DFT results

Compound	Space group	experiment	Theory	Remark	Result
SnAuHf	F-43m, cubic	-	PET-OMat-S (machine-learned potential)	-	Hill shear modulus 9.01 GPa; Hill-averaged Young's modulus 26.26 GPa; stiffness matrix element C11 106.5 GPa; stiffness matrix element C12 101.0 GPa; stiffness matrix element C44 18.72 GPa; Poisson's ratio νH in the Hill approximation 0.457
Ag5La	F-43m, cubic	-	MACE-MPA-0 (machine-learned potential)	-	Hill shear modulus 24.78 GPa; Hill-averaged Young's modulus 66.50 GPa; stiffness matrix element C11 95.37 GPa; stiffness matrix element C12 57.30 GPa; stiffness matrix element C44 29.57 GPa; Poisson's ratio νH in the Hill approximation 0.342
antiperovskite InLa3N	-	-	PET-OMAD-S (machine-learned potential)	-	Hill shear modulus 30.99 GPa; Hill-averaged Young's modulus 80.44 GPa; stiffness matrix element C11 124.5 GPa; stiffness matrix element C12 37.23 GPa; stiffness matrix element C44 24.57 GPa; Poisson's ratio νH in the Hill approximation 0.298
Ca3Sr3SiS8	R-3m, rhombohedral	-	SevenNet-0 (machine-learned potential)	-	Hill shear modulus 28.29 GPa; Hill-averaged Young's modulus 71.99 GPa; stiffness matrix element C11 86.54 GPa; stiffness matrix element C12 32.63 GPa; stiffness matrix element C13 36.66 GPa; stiffness matrix element C33 89.69 GPa
CuSrO6I	P312, trigonal	-	PBEsol	-	Hill shear modulus 43.85 GPa; Hill-averaged Young's modulus 113.8 GPa; stiffness matrix element C11 188.8 GPa; stiffness matrix element C12 85.17 GPa; stiffness matrix element C13 54.81 GPa; stiffness matrix element C33 114.0 GPa
Sc3InY2N6	Pmmm	-	PET-MAD-S 1.6 (machine-learned potential)	-	Hill shear modulus 122.9 GPa; Hill-averaged Young's modulus 298.6 GPa; Poisson's ratio νH in the Hill approximation 0.214; polycrystalline longitudinal sound velocity 7.799 km/s; vt (polycrystal) 4.703 km/s; elastic Debye temperature θD 663.0 K
CoHf2	I4/mcm, tetragonal	-	PET-OMat-S (machine-learned potential)	-	Hill shear modulus 28.10 GPa; Hill-averaged Young's modulus 78.73 GPa; stiffness matrix element C11 187.5 GPa; stiffness matrix element C12 150.7 GPa; stiffness matrix element C13 87.76 GPa; stiffness matrix element C33 180.0 GPa
ordered In0.75Ga0.25Sb	Amm2, orthorhombic	-	PET-MAD-S 1.6+D3(BJ) (machine-learned potential)	-	Hill shear modulus 21.76 GPa; Hill-averaged Young's modulus 56.21 GPa; Poisson's ratio νH in the Hill approximation 0.291; empirical Vickers hardness estimate 3.286 GPa; polycrystalline longitudinal sound velocity 3.607 km/s; vt (polycrystal) 1.957 km/s
GaZnCuBa	R3m, rhombohedral	-	SevenNet-0 (machine-learned potential)	-	Hill shear modulus 15.45 GPa; Hill-averaged Young's modulus 41.62 GPa; stiffness matrix element C11 82.05 GPa; stiffness matrix element C12 46.84 GPa; stiffness matrix element C13 26.69 GPa; stiffness matrix element C33 58.01 GPa
NiZnSc4Mg4	Cmmm, orthorhombic	-	SevenNet-l3i5 (machine-learned potential)	doubtful: it relaxed to a cell whose proportions differ from the given one's by over 8%	Hill shear modulus 19.56 GPa; Hill-averaged Young's modulus 51.91 GPa; Poisson's ratio νH in the Hill approximation 0.327; polycrystalline longitudinal sound velocity 4.929 km/s; vt (polycrystal) 2.498 km/s; elastic Debye temperature θD 301.0 K
Ag4LiBr5	I4/m, tetragonal	-	PBEsol	-	Hill shear modulus 11.33 GPa; Hill-averaged Young's modulus 31.39 GPa; stiffness matrix element C11 65.50 GPa; stiffness matrix element C12 37.06 GPa; stiffness matrix element C13 34.06 GPa
Ru2LuP2	I4/mmm, tetragonal	-	SevenNet-0 (machine-learned potential)	-	Hill shear modulus 29.21 GPa; Hill-averaged Young's modulus 82.40 GPa; stiffness matrix element C11 225.3 GPa; stiffness matrix element C12 131.8 GPa; stiffness matrix element C13 110.7 GPa; stiffness matrix element C33 226.9 GPa
PbSnS4	P2_1/c, monoclinic	-	PET-OMat-S (machine-learned potential)	-	Hill shear modulus 8.91 GPa; Hill-averaged Young's modulus 24.83 GPa; maximum zone-centre phonon frequency ω_max of the modelled cell 460.5 cm⁻¹; Poisson's ratio νH in the Hill approximation 0.394; polycrystalline longitudinal sound velocity 3.332 km/s; vt (polycrystal) 1.395 km/s
Ga2InSb3	C222, orthorhombic	-	PET-MAD-S 1.6+D3(BJ) (machine-learned potential)	-	Hill shear modulus 25.30 GPa; Hill-averaged Young's modulus 64.40 GPa; Poisson's ratio νH in the Hill approximation 0.273; empirical Vickers hardness estimate 3.821 GPa; polycrystalline longitudinal sound velocity 3.786 km/s; vt (polycrystal) 2.117 km/s
Rb5AgSOTe	P4mm	-	SevenNet-l3i5 (machine-learned potential)	-	Hill shear modulus 2.76 GPa; Hill-averaged Young's modulus 7.79 GPa; stiffness matrix element C11 23.44 GPa; stiffness matrix element C12 6.47 GPa; stiffness matrix element C13 11.48 GPa; stiffness matrix element C33 28.00 GPa
Mg4Hg2SeTe5	P3m1, trigonal	-	MACE-MPA-0 (machine-learned potential)	-	Hill shear modulus 13.04 GPa; Hill-averaged Young's modulus 34.68 GPa; stiffness matrix element C11 53.42 GPa; stiffness matrix element C12 29.21 GPa; stiffness matrix element C13 20.72 GPa; stiffness matrix element C33 58.01 GPa
ferroelectric NbLiO3	R3c, rhombohedral	shear modulus 66.2 GPa (trigonal, single crystal, 293 K, Hill average of single-crystal constants, adiabatic, resonance), Young's modulus 170 GPa, C11 203 GPa (single crystal), C12 53 GPa (trigonal, single crystal, 298 K), C13 75.1 GPa (trigonal ferroelectric, point group 3m, single crystal, 298 K, impedance spectroscopy resonance), C33 245 GPa (single crystal, constant field)	PET-OMAD-S (machine-learned potential)	-	Hill shear modulus 68.33 GPa; Hill-averaged Young's modulus 169.9 GPa; stiffness matrix element C11 199.9 GPa; stiffness matrix element C12 48.20 GPa; stiffness matrix element C13 68.83 GPa; stiffness matrix element C33 225.0 GPa
CrRh	P4/mmm	-	MACE-MPA-0 (machine-learned potential)	-	Hill shear modulus 125.7 GPa; Hill-averaged Young's modulus 307.3 GPa; stiffness matrix element C11 353.0 GPa; stiffness matrix element C12 31.02 GPa; stiffness matrix element C13 139.5 GPa; stiffness matrix element C33 360.0 GPa
InAgSSe	Cc, monoclinic	-	PBEsol	-	Hill shear modulus 15.25 GPa; Hill-averaged Young's modulus 41.95 GPa; Poisson's ratio νH in the Hill approximation 0.376; polycrystalline longitudinal sound velocity 3.751 km/s; vt (polycrystal) 1.674 km/s; elastic Debye temperature θD 191.1 K
Sc2Lu2S4BrCl3	Fmm2, orthorhombic	-	rVV10	-	Hill shear modulus 20.03 GPa; Hill-averaged Young's modulus 49.62 GPa; maximum zone-centre phonon frequency ω_max of the modelled cell 345.6 cm⁻¹; formation energy referenced to the Pmm2 phases of LuScS2Br2 and LuScS2Cl2 3.394 meV per atom; Poisson's ratio νH in the Hill approximation 0.239
LaCaSi2	Cmcm, orthorhombic	-	PET-OMAD-S (machine-learned potential)	-	Hill shear modulus 38.70 GPa; Hill-averaged Young's modulus 93.87 GPa; Poisson's ratio νH in the Hill approximation 0.213; polycrystalline longitudinal sound velocity 5.106 km/s; vt (polycrystal) 3.084 km/s; elastic Debye temperature θD 351.9 K
Al3ZnTi2	P6_3/mmc, hexagonal	-	PET-OMAD-S (machine-learned potential)	-	Hill shear modulus 78.62 GPa; Hill-averaged Young's modulus 191.0 GPa; stiffness matrix element C11 225.3 GPa; stiffness matrix element C12 46.81 GPa; stiffness matrix element C13 61.49 GPa; stiffness matrix element C33 214.8 GPa
PdRb2ClF2Br	Amm2, orthorhombic	-	PBEsol	-	Hill shear modulus 9.06 GPa; Hill-averaged Young's modulus 23.04 GPa; maximum zone-centre phonon frequency ω_max of the modelled cell 492.3 cm⁻¹; formation energy referenced to the Amm2 phases of Rb2PdF3Br and Rb2PdCl3Br 9.926 meV per atom; Poisson's ratio νH in the Hill approximation 0.272; polycrystalline longitudinal sound velocity 2.651 km/s
K3ClI2	P-3m1, trigonal	-	MACE-MPA-0 (machine-learned potential)	-	Hill shear modulus 6.77 GPa; Hill-averaged Young's modulus 17.30 GPa; stiffness matrix element C11 21.41 GPa; stiffness matrix element C12 8.28 GPa; stiffness matrix element C13 9.46 GPa; stiffness matrix element C33 19.09 GPa
Cu2CdSnSeS3	Cm	-	PBEsol	-	Hill shear modulus 24.32 GPa; Hill-averaged Young's modulus 65.54 GPa; maximum zone-centre phonon frequency ω_max of the modelled cell 328.2 cm⁻¹; formation energy referenced to the I-42m phases of Cu2CdSnSe4 and Cu2CdSnS4 2.284 meV per atom; Poisson's ratio νH in the Hill approximation 0.347; polycrystalline longitudinal sound velocity 4.492 km/s
ordered Ba0.75Ca0.25Si2	R32, rhombohedral	-	MACE-MPA-0 (machine-learned potential)	-	Hill shear modulus 21.10 GPa; Hill-averaged Young's modulus 56.65 GPa; maximum zone-centre phonon frequency ω_max of the modelled cell 336.1 cm⁻¹; formation energy referenced to the P4332 phases of BaSi2 and CaSi2 3.164 meV per atom; Poisson's ratio νH in the Hill approximation 0.343; polycrystalline longitudinal sound velocity 4.794 km/s
Zn2CaBaSi2	P-3m1, trigonal	-	PET-OMAD-S (machine-learned potential)	-	Hill shear modulus 37.27 GPa; Hill-averaged Young's modulus 89.68 GPa; stiffness matrix element C11 128.1 GPa; stiffness matrix element C12 17.93 GPa; stiffness matrix element C13 33.69 GPa; stiffness matrix element C33 54.37 GPa
AgCaSeBr	R-3m, rhombohedral	-	SevenNet-0+D3(BJ) (machine-learned potential)	-	Hill shear modulus 12.89 GPa; Hill-averaged Young's modulus 33.86 GPa; stiffness matrix element C11 56.28 GPa; stiffness matrix element C12 28.97 GPa; stiffness matrix element C13 21.59 GPa; stiffness matrix element C33 31.93 GPa
Ti2TaMo3	Cmm2	-	PET-OMAD-S (machine-learned potential)	-	Hill shear modulus 28.42 GPa; Hill-averaged Young's modulus 80.97 GPa; Poisson's ratio νH in the Hill approximation 0.424; polycrystalline longitudinal sound velocity 4.681 km/s; vt (polycrystal) 1.696 km/s; elastic Debye temperature θD 228.5 K
Ga7N2P5	R3m, rhombohedral	-	SevenNet-l3i5 (machine-learned potential)	-	Hill shear modulus 39.73 GPa; Hill-averaged Young's modulus 103.4 GPa; stiffness matrix element C11 139.3 GPa; stiffness matrix element C12 63.01 GPa; stiffness matrix element C13 50.78 GPa; stiffness matrix element C33 175.7 GPa
SbScS2Te	Cm, monoclinic	-	SevenNet-l3i5+D3(BJ) (machine-learned potential)	-	Hill shear modulus 16.74 GPa; Hill-averaged Young's modulus 44.09 GPa; maximum zone-centre phonon frequency ω_max of the modelled cell 292.1 cm⁻¹; Poisson's ratio νH in the Hill approximation 0.317
GaScMgO4	Imma, orthorhombic	-	PET-OMAD-S (machine-learned potential)	-	Hill shear modulus 92.87 GPa; Hill-averaged Young's modulus 235.5 GPa; Poisson's ratio νH in the Hill approximation 0.268; polycrystalline longitudinal sound velocity 8.141 km/s; vt (polycrystal) 4.584 km/s; elastic Debye temperature θD 684.9 K